DFT results

orthorhombic TiNbMoN3 (Imm2) was studied in DFT-PBE, where its volume equals 10 Å³ per atom.

Within DFT-PBE, hexagonal Sc2TaBiN4 (P-6m2) ([1-100] axis strained uniaxially by -3%) is found to have a volume of 12 Å³ per atom.

tetragonal BaNi2PAs (P4mm) (magnetic ordering: ferromagnetic) was studied in DFT-PBE, where its volume equals 19 Å³ per atom.

Within EAM (force field), B2 CoAl (Pm-3m) (+2% biaxial strain in the (001) plane) is found to have a volume of 13 Å³ per atom.

trigonal Co5Ni3SiGe3 (P3m1) (under 4 GPa pressure) was studied in PET-OMat-S (machine-learned potential), where its volume equals 11 Å³ per atom.

Within r²SCAN+D3(BJ), hexagonal BaAlSi (P-6m2) is found to have a volume of 28 Å³ per atom.

Within PBE+D3(BJ), monoclinic W3MoS2Te6 (Pm) ((001) in-plane biaxial strain of -1%) is found to have a volume of 23 Å³ per atom.

orthorhombic LaLuNi2O6 (Imm2) (spin-restricted) was studied in DFT-PBEsol, where its volume equals 11 Å³ per atom.

orthorhombic SiO2 (Pna21) ([001] axis strained uniaxially by +1.6%) was studied in BKS (force field) (remark: doubtful: this method may have relaxed the cell to another structure than the given one), where its volume equals 15 Å³ per atom. In experiments on unstrained SiO2 (P3221), the volume is 12.54 Å³/atom (diffraction).

Within DFT-PBEsol, Ga3P2As (P3m1) is found to have a volume of 21 Å³ per atom.

Within DFT-PBEsol, orthorhombic Hf2TiTaSi4 (Pmm2) is found to have a volume of 16 Å³ per atom.

Within DFT (LDA), cubic CaP6 (Pm-3m) is found to have a volume of 26 Å³ per atom.

yuanjiangite (AuSn) ((10-10) in-plane biaxial strain of +1%) was studied in DFT-PBEsol, where its volume equals 23 Å³ per atom. Measurements on unstrained AuSn (P63/mmc) find a volume of 22.35 Å³/atom (diffraction).

trigonal Cd6S5Te (P3m1) was studied in DFT-PBE, where its volume equals 27 Å³ per atom.

orthorhombic LiCaAlP2 (Pmmm) ((001) in-plane biaxial strain of -1.5%) was studied in DFT (LDA) (remark: doubtful: it relaxed to a cell whose proportions differ from the given one's by over 8%), where its volume equals 22 Å³ per atom.

Within SevenNet-l3i5+D3(BJ) (machine-learned potential), tetragonal RbNaO (P4/nmm) is found to have a volume of 23 Å³ per atom.

PbZrO3 (P4mm) was studied in DFT-PBEsol, where its volume equals 14 Å³ per atom. Experimentally, PbZrO3 (Pbam) has a volume of 14.27 Å³/atom (100 K, diffraction).

rhombohedral CdHg4Te5 (R3m) was studied in DFT-PBEsol, where its volume equals 35 Å³ per atom.

Within revTPSS, rhombohedral Ge3Si11 (R3m) ([0001] axis strained uniaxially by +1%) is found to have a volume of 21 Å³ per atom.

monoclinic ZrTi3Ge4Si4 (C2) ([001] axis strained uniaxially by -1%) was studied in DFT-r2SCAN, where its volume equals 15 Å³ per atom.

trigonal Sn4S7Se (P3m1) was studied in PBE+D3(BJ), where its volume equals 23 Å³ per atom.

Within CHGNet 0.3.0 (machine-learned potential), trigonal Mn2NiO3 (P-3m1) ([0001] axis strained uniaxially by -1.6%) is found to have a volume of 11 Å³ per atom.

Within PET-OMAD-S (machine-learned potential), tetragonal PtAu (P4/mmm) ((110) in-plane biaxial strain of +0.5%) is found to have a volume of 16 Å³ per atom.

In2PAs (Cm) (-2% uniaxial strain along [100]) was studied in MACE-MPA-0 (machine-learned potential), where its volume equals 28 Å³ per atom.